Simulation summary

formula, space group, case, measured, theory, remark, result
ScTiC2, "R-3m, No. 166", +2% [0001] uniaxial strain, -, r2SCAN meta-GGA, -, density of states within about 0.2 eV of the Fermi energy 0.413 states/eV per atom; mean carrier speed at the Fermi energy 5.959 10⁵ m/s
Ta3W3N4, P4mm, +2.25% uniaxial strain along [001], -, WC, -, density of states within about 0.2 eV of the Fermi energy 0.265 states/eV per atom
RuNiCo3, "I4mm, No. 107", -, -, DFT (PBEsol), -, density of states within about 0.2 eV of the Fermi energy 1.598 states/eV per atom; DOS spin polarization near EF -25.66 %; largest atomic spin magnetic moment 1.783 μ_B
Hf2ZrC2N, P3m1, -, -, DFT (PBE), -, "density of states within about 0.2 eV of the Fermi energy 0.167 states/eV per atom; free-carrier plasma energy averaged over all directions 5.257 eV; Drude ħω_p (ab-plane component) 5.672 eV; free-carrier plasma energy in the c direction 4.308 eV; ρ0λ averaged over transport directions 15.80 10⁻¹⁶ Ω m²; bulk resistivity × MFP, basal plane 13.58 10⁻¹⁶ Ω m²"
PdAuSn8, "C222, No. 21", (001) in-plane biaxial strain of -1%, -, DFT (PBEsol), -, density of states within about 0.2 eV of the Fermi energy 0.398 states/eV per atom
antiperovskite Co3SnC, Pm-3m, "+2.4% biaxial strain in the (001) plane, other dimensions held", -, DFT (PBEsol), -, density of states within about 0.2 eV of the Fermi energy 0.795 states/eV per atom; DOS spin polarization near EF -24.50 %; largest atomic spin magnetic moment 0.675 μ_B
CaNTe3, "R-3, No. 148", -, -, PBE+D3(BJ), -, density of states within about 0.2 eV of the Fermi energy 0.257 states/eV per atom
EuGe2-type BaSi2, -, -, -, DFT (PBE), -, density of states within about 0.2 eV of the Fermi energy 0.327 states/eV per atom; mean carrier speed at the Fermi energy 5.454 10⁵ m/s
VSe, "P63mc, No. 186", -, -, SCAN, -, density of states within about 0.2 eV of the Fermi energy 0.478 states/eV per atom; mean carrier speed at the Fermi energy 3.615 10⁵ m/s; DOS spin polarization near EF 99.99 %; largest atomic spin magnetic moment 2.651 μ_B
CrVS4, "P2/m, No. 10", (001) in-plane biaxial strain of +1%, -, PBE+D3(BJ), -, "density of states within about 0.2 eV of the Fermi energy 0.587 states/eV per atom; DOS spin polarization near EF -8.32 %; largest atomic spin magnetic moment 2.018 μ_B; total energy per atom referenced to zero strain 1.520 meV atom⁻¹; average in-plane normal stress (+ tensile, − compressive) 1.435 GPa"
MoReC2Te2, "P2/m, No. 10", -, -, LDA (VWN), -, density of states within about 0.2 eV of the Fermi energy 0.474 states/eV per atom
ordered YRe2Sn0.5Ge0.5C, "Amm2, No. 38", -, -, WC, -, density of states within about 0.2 eV of the Fermi energy 0.642 states/eV per atom
Zr2S3Se, P3m1, on the lattice of Mo2S3Se, -, DFT (PBE), -, density of states within about 0.2 eV of the Fermi energy 0.546 states/eV per atom
Li4CuAsF3, "P6/mmm, No. 191", -, -, DFT (PBE), -, density of states within about 0.2 eV of the Fermi energy 0.447 states/eV per atom
InGaNAs, "R3m, No. 160", -, -, DFT (PBEsol), -, density of states within about 0.2 eV of the Fermi energy 0.378 states/eV per atom; mean carrier speed at the Fermi energy 7.627 10⁵ m/s
LiAu, "Pm-3m, No. 221", using the LiHg cell parameters, -, PBE+D3(BJ), -, density of states within about 0.2 eV of the Fermi energy 0.229 states/eV per atom; mean carrier speed at the Fermi energy 11.11 10⁵ m/s; elastic stiffness coefficient c11 20.85 GPa; elastic stiffness coefficient c12 26.08 GPa; elastic stiffness coefficient c44 27.17 GPa
Li, Im-3m, -, "shear modulus 4.3 GPa (bcc), Young's modulus 11.4 GPa (β (bcc, A2)), C11 13.5 GPa (cubic, single crystal, 298 K, adiabatic), C12 11.2 GPa (298 K, EBSD-coupled nanoindentation)", DFT (PBEsol), -, density of states within about 0.2 eV of the Fermi energy 0.484 states/eV per atom; mean carrier speed at the Fermi energy 8.314 10⁵ m/s; isotropic shear modulus μ (Hill approximation) 4.17 GPa; isotropic Young's modulus in the Voigt–Reuss–Hill (VRH) scheme 11.34 GPa; elastic stiffness coefficient c11 14.40 GPa; elastic stiffness coefficient c12 12.97 GPa
AuCl, I4/mmm, -, -, r2SCAN+D3(BJ), -, density of states within about 0.2 eV of the Fermi energy 0.299 states/eV per atom; mean carrier speed at the Fermi energy 5.971 10⁵ m/s
WNbS2Se2, "P3m1, No. 156", -, -, DFT-LDA, -, density of states within about 0.2 eV of the Fermi energy 0.469 states/eV per atom
V2HfSi, "Fm-3m, No. 225", +2% [001] uniaxial strain, -, DFT-LDA, doubtful, density of states within about 0.2 eV of the Fermi energy 0.978 states/eV per atom; mean carrier speed at the Fermi energy 1.853 10⁵ m/s
MnBi, P63/mmc, -, "ordered moment 3.9 μB (for Mn, at 5 K, by neutron diffraction, on a single crystal)", DFT (PBEsol), -, density of states within about 0.2 eV of the Fermi energy 0.493 states/eV per atom; mean carrier speed at the Fermi energy 5.664 10⁵ m/s; DOS spin polarization near EF 6.13 %; largest atomic spin magnetic moment 3.287 μ_B
TaPtSe4, P2/m, -, -, r2SCAN+rVV10, -, density of states within about 0.2 eV of the Fermi energy 0.509 states/eV per atom
Ni3ISn2N, "R3m, No. 160", -, -, rSCAN, -, density of states within about 0.2 eV of the Fermi energy 0.438 states/eV per atom
RuVSi4, "P4/mmm, No. 123", -, -, DFT (PBEsol), -, density of states within about 0.2 eV of the Fermi energy 0.477 states/eV per atom
MgFeO3, R-3, "+2% uniaxial strain along [0001], other dimensions held", -, DFT-LDA, -, density of states within about 0.2 eV of the Fermi energy 0.565 states/eV per atom; DOS spin polarization near EF -100 %; largest atomic spin magnetic moment 1.663 μ_B
In4N3Sb, "P3m1, No. 156", at 2 gigapascals, -, r2SCAN meta-GGA, -, density of states within about 0.2 eV of the Fermi energy 0.206 states/eV per atom
HfNbC2, "P4/mmm, No. 123", (001) in-plane biaxial strain of +4.5%, -, r2SCAN meta-GGA, -, "density of states within about 0.2 eV of the Fermi energy 0.284 states/eV per atom; mean carrier speed at the Fermi energy 7.440 10⁵ m/s; total energy per atom referenced to zero strain 84.02 meV atom⁻¹; average in-plane normal stress (+ tensile, − compressive) 22.26 GPa"
FeCoNiAl, "P4mm, No. 99", "+4.5% shear, axes [100] and [001]", -, DFT (PBEsol), -, density of states within about 0.2 eV of the Fermi energy 0.910 states/eV per atom; mean carrier speed at the Fermi energy 2.296 10⁵ m/s; DOS spin polarization near EF -59.31 %; largest atomic spin magnetic moment 2.747 μ_B; total energy per atom referenced to zero strain 9.018 meV atom⁻¹; shear component of the stress tensor 5.672 GPa
Rb2OsCl3Br3, "Fmm2, No. 42", -, -, DFT (PBE), -, density of states within about 0.2 eV of the Fermi energy 0.571 states/eV per atom; DOS spin polarization near EF -99.87 %; largest atomic spin magnetic moment 1.468 μ_B
WCrN, "P4/nmm, No. 129", -, -, DFT (PBE), -, density of states within about 0.2 eV of the Fermi energy 0.521 states/eV per atom
Nb4AlN5, "C2/m, No. 12", (100) in-plane biaxial strain of -3%, -, AM05, -, density of states within about 0.2 eV of the Fermi energy 0.328 states/eV per atom
SiTeBr2, "C2/m, No. 12", -, -, rVV10, doubtful, density of states within about 0.2 eV of the Fermi energy 0.296 states/eV per atom